DFT results

Calculations on LaNiP [I4_1md, no. 109] with HSE06 hybrid DFT yield an elastic constant C44 of 50.81 GPa, a Poisson's ratio (Hill average) of 0.284, a longitudinal speed of sound in a polycrystal of 5.342 km/s, a transverse speed of sound in a polycrystal of 2.933 km/s and an elastic Debye temperature of 365.3 K.
With r2SCAN meta-GGA, we obtain for rhombohedral Al4C3 [R-3m] (-1.5% uniaxial strain along [1-100], other dimensions held) a mean distance to the nearest neighbour of 1.951 Å, a shortest distance from C to its first shell of neighbours of 1.911 Å and a longest distance from C to its first shell of neighbours of 2.162 Å.
Calculations on Ni4BP [P4/mmm, no. 123] with r2SCAN meta-GGA yield a density of states within about 0.2 eV of the Fermi level of 0.475 states/eV per atom, a Drude plasma energy (mean over directions) of 5.741 eV, a Drude plasma energy (in the basal plane) of 5.215 eV, a Drude plasma energy (along c) of 6.671 eV, a resistivity times mean free path, ρλ (mean over directions) of 8.687 10⁻¹⁶ Ω m² and a resistivity times mean free path, ρλ (in the basal plane) of 10.85 10⁻¹⁶ Ω m².
With HSE06 hybrid DFT, we obtain for TiZrTa2N4 [Pmm2, no. 25] a calculated band gap of 0.00 eV.
Calculations on CoNiCuGa2 [P3m1, no. 156] with GGA-PBEsol yield a lowest optical phonon at the zone centre (negative if imaginary) of 101.7 cm⁻¹.
Calculations on TaWNbRu [F-43m, no. 216] with GGA-PBEsol (remark: doubtful) yield a mean Fermi velocity of 3.087 10⁵ m/s.
Calculations on RhPt2Zn [I-4m2, no. 119] with r2SCAN meta-GGA yield a density of states within about 0.2 eV of the Fermi level of 1.202 states/eV per atom, a mean Fermi velocity of 2.197 10⁵ m/s, a Drude plasma energy (mean over directions) of 3.884 eV, a Drude plasma energy (in the basal plane) of 4.161 eV, a Drude plasma energy (along c) of 3.259 eV and a resistivity times mean free path, ρλ (mean over directions) of 9.391 10⁻¹⁶ Ω m².
Calculations on rhombohedral lithium metaniobate [R3c, no. 161] ((11-20) in-plane biaxial strain of +1%) with HSE06 hybrid DFT yield a lattice constant c of 13.98 Å, a density of 4.599 g/cm³, a mean distance to the nearest neighbour of 1.904 Å, a shortest distance from Li to its first shell of neighbours of 2.063 Å, a longest distance from Li to its first shell of neighbours of 2.261 Å and a strain normal to the (11-20) plane of -0.592 %. In the lab, unstrained LiNbO3 (R3c) shows a = 5.147, c = 13.856 Å (hexagonal axes). In the lab, unstrained LiNbO3 (trigonal 3m, R3c) shows a density of 4.64 g/cm³ (single crystal).
Calculations on Zn5NiO6 [C2/m, no. 12] ([100], [010] shear strain component = +3%) with r2SCAN+rVV10 yield a net magnetic moment of 0.17 μB per atom.
With HSE06 hybrid DFT, we obtain for BaAg2Cl8 [I422, no. 97] a calculated band gap of 1.68 eV.
Calculations on Pd3In [Pm-3m, no. 221] (+1.6% [110] uniaxial strain) with SevenNet-0 (machine-learned potential) (remark: without LO-TO splitting) yield a highest zone-center phonon frequency of 167 cm⁻¹.
With r2SCAN meta-GGA, we obtain for MgAl2Se3S [Cm, no. 8] a formation energy of -1.21 eV per atom.
With r2SCAN+SOC, we obtain for K4Pt2Se3S [C2, no. 5] an energy of mixing from K2PtSe2 and K2PtS2 in the Immm structure of 4.493 meV/atom.
Calculations on Ti2Se [P6_3/mmc, no. 194] ((0001) in-plane biaxial strain of -3.6%) with SevenNet-l3i5 (machine-learned potential) (remark: without LO-TO splitting) yield a highest zone-center phonon frequency of 333 cm⁻¹.
With r2SCAN meta-GGA, we obtain for B2AsN [P-4m2, no. 115] ((001) in-plane biaxial strain of +1.5%, no out-of-plane cell relaxation) a calculated smallest direct gap of 0.225 eV.
Calculations on cubic perovskite potassium zinc trifluoride with PET-MAD-S 1.6 (machine-learned potential) yield a mean lattice thermal conductivity at 300 K of 3.452 W/(m K) and a mean lattice thermal conductivity at 300 K with a single isotope of each element of 3.464 W/(m K). Experiment gives it a thermal conductivity of 5.5 W/(m K) (295 K).
Calculations on Ga2BiSbS8 [Cmmm, no. 65] with r2SCAN meta-GGA yield a density of states within about 0.4 eV of the Fermi level of 0.409 states/eV per atom.
Calculations on TaNb5S6 [P-31m, no. 162] ((0001) in-plane biaxial strain of +3%, no out-of-plane cell relaxation) with r2SCAN meta-GGA yield a lowest optical phonon at the zone centre (negative if imaginary) of 54.07 cm⁻¹.
Calculations on LaGaTe2 [Pmc21] with LMBJ (remark: doubtful) yield a mean electron effective mass of 1.20 electron masses.
Calculations on OsSi4P4 [P1, no. 1] (+1.5% [010] uniaxial strain) with r2SCAN+rVV10+SOC yield a calculated band gap of 1.51 eV.
Calculations on InAl2GaAsBi3 [Pm] with r2SCAN meta-GGA (remark: without LO-TO splitting) yield a highest zone-center phonon frequency of 308 cm⁻¹.
With GGA-PBEsol, we obtain for GaAl2N3 [Imm2, no. 44] (at 12 GPa) a calculated band gap of 3.23 eV. Measurements on GaAl2N3 (alloy, P63mc) find a band gap of 4.87 eV (film, optical transmittance and reflectance).
With PET-OMat-S (machine-learned potential), we obtain for Ti2TaMo3 [P4mm, no. 99] (remark: without LO-TO splitting) a highest zone-center phonon frequency of 262 cm⁻¹.
Calculations on AlBrI2 [P-1] with LDA+SOC yield a calculated smallest direct gap of 2.945 eV.